{"formula": "TiPtSiGe", "sg": "Pmn21", "case": "(100) surface, 7.2 Å film", "xc": "DFT (PBE)", "work function [eV]": 4.4}
{"formula": "rhombohedral ordered Sc0.6Al0.4N", "sg": "R-3m, no. 166", "case": "Zn dopant on an Al site (Zn_Al), 1 in 8", "xc": "DFT (PBEsol)", "lattice constant a [Å]": 3.076, "lattice constant c [Å]": 37.09, "mean distance from the doped site to its 6 nearest neighbours [Å]": 2.183, "change in volume per atom [%]": 0.825}
{"formula": "(110)-oriented CsCl-type LiAg surface", "case": "13.5 Å film", "xc": "DFT (PBE)", "mean distance to the nearest neighbour [Å]": 2.724, "distance between the film's outermost nuclei [Å]": 11.57, "shortest distance between two atoms [Å]": 2.663}
{"formula": "InGaNAs", "sg": "P3m1", "xc": "DFT (PBEsol)", "lattice constant a [Å]": 3.751, "lattice constant c [Å]": 6.189, "density [g/cm³]": 6.022, "mean distance to the nearest neighbour [Å]": 2.131, "shortest distance between two atoms [Å]": 1.945}
{"formula": "(001)-oriented rock-salt AlN surface", "case": "18.2 Å film", "xc": "DFT (r2SCAN)", "theoretical smallest direct gap [eV]": 3.866, "lab value": "AlN (F-43m): smallest direct gap = 5.93 eV (film, spectroscopic ellipsometry)"}
{"formula": "CeSn3", "case": "(111) thin film, about 8 Å thick, with Y for the outermost Ce", "xc": "DFT (PBEsol)", "density of states within about 0.2 eV of the Fermi level [states/eV per atom]": 0.984, "spin polarisation near the Fermi level [%]": 54.25, "largest spin moment on one atom [μB]": 0.708}
{"formula": "(010)-oriented monoclinic ordered GaAs0.5P0.5 surface", "sg": "Cm, no. 8", "case": "17.6 Å film", "xc": "PBE+D3(BJ)", "ionization energy [eV]": 5.0}
{"formula": "monoclinic Ta2O5", "sg": "Cm, no. 8", "xc": "HSE06@PBE", "theoretical band gap [eV]": 5.0, "lab value": "Ta2O5 (orthorhombic): band gap = 4.1 eV"}
{"formula": "rhombohedral CsCdF3", "sg": "R-3m, no. 166", "case": "Sr dopant on a Cs site (Sr_Cs), under +3% of biaxial strain in the (111) plane (on the ordered crystal's own axes), 1 in 8", "xc": "AM05", "remark": "doubtful", "net spin moment of the cell [μB]": 0.002, "largest spin moment on one atom [μB]": 0.000}
{"formula": "(001)-oriented orthorhombic CoNiAl2 surface", "sg": "Cmcm, no. 63", "case": "8.2 Å film", "xc": "DFT (PBE)", "net moment [μB/atom]": 0.0}
{"formula": "rhombohedral ScZnInO4", "sg": "R3m, no. 160", "case": "Si dopant on an In site (Si_In), 1 in 4", "xc": "DFT (PBEsol)", "lattice constant a [Å]": 3.369, "lattice constant c [Å]": 26.09, "mean distance from the doped site to its 6 nearest neighbours [Å]": 1.873, "change in volume per atom [%]": -3.108}
{"formula": "orthorhombic Ir2Pd3", "sg": "Immm, no. 71", "xc": "PET-OMat-S (machine-learned potential)", "lowest optical phonon at the zone centre (negative if imaginary) [cm⁻¹]": 87.22}